Simulation summary

crystal & space group & system & functional & remark & work function [eV] & experiment \\
\hline
CsVBr$_{3}$(11-20) & No. 194 & 11.2 Å film & PBEsol & not the ground state & 3.04 & - \\
ZrSnSe$_{4}$ & No. 10 & nanosheet, 1 layer & LDA & - & 5.96 & - \\
KFeCl$_{3}$(001) & No. 62 & 21.3 Å film & LDA & - & 4.24 & - \\
IrCoNiSi$_{6}$(100) & No. 107 & 3.8 Å film & PBE & - & 4.47 & - \\
Co$_{4}$Pd$_{3}$ & - & thin film exposing the (100) face, about 10 Å thick ({211} on the underlying cubic axes), with Ni for the outermost Pd & LDA & - & 4.37 & - \\
MgIn$_{5}$(10-10) & No. 189 & 20.2 Å film & AM05 & - & 3.68 & - \\
1T-CrTe$_{2}$ & - & nanosheet, 4 layers & LDA & - & 5.34 & - \\
PtNiSi2 & Pmn21 & (100) surface, 7.0 Å film & PBE & - & 4.90 & - \\
C54 TiSi2 & Fddd & (001) surface, 8.5 Å film & PBE & - & 3.67 & TiSi2 (Fddd): work function = 4.53 eV (photoemission in ultrahigh vacuum) \\
ordered PdGe$_{0.5}$Si$_{0.5}$(010) & No. 11 & 3.5 Å film & PBE & - & 4.54 & - \\
GeSb$_{2}$SeTe$_{3}$ & - & Cl replacing Te (next to 3 Ge and 3 Sb) in a sheet, 1 in 12 & PBE & doubtful & 4.09 & - \\
SnCuO$_{2}$ & No. 99 & nanosheet, 2 layers & PBE+D3(BJ) & - & 5.17 & - \\
CoWP & Pnma & (001) surface, 13.5 Å film & PBE & - & 4.34 & - \\
LiFe6Ge4 & R-3m & (0001) surface, 12.7 Å film & PBE & not the ground state & 4.68 & - \\
NbS$_{2}$ & No. 166 & nanosheet, 2 layers & PBEsol & - & 5.41 & - \\
2H graphite (C) & - & nanosheet, 2 layers & HSE06 & doubtful & 4.34 & C (graphene monolayer, P63/mmc): work function = 4.63 eV (monolayer, ultraviolet photoelectron spectroscopy) \\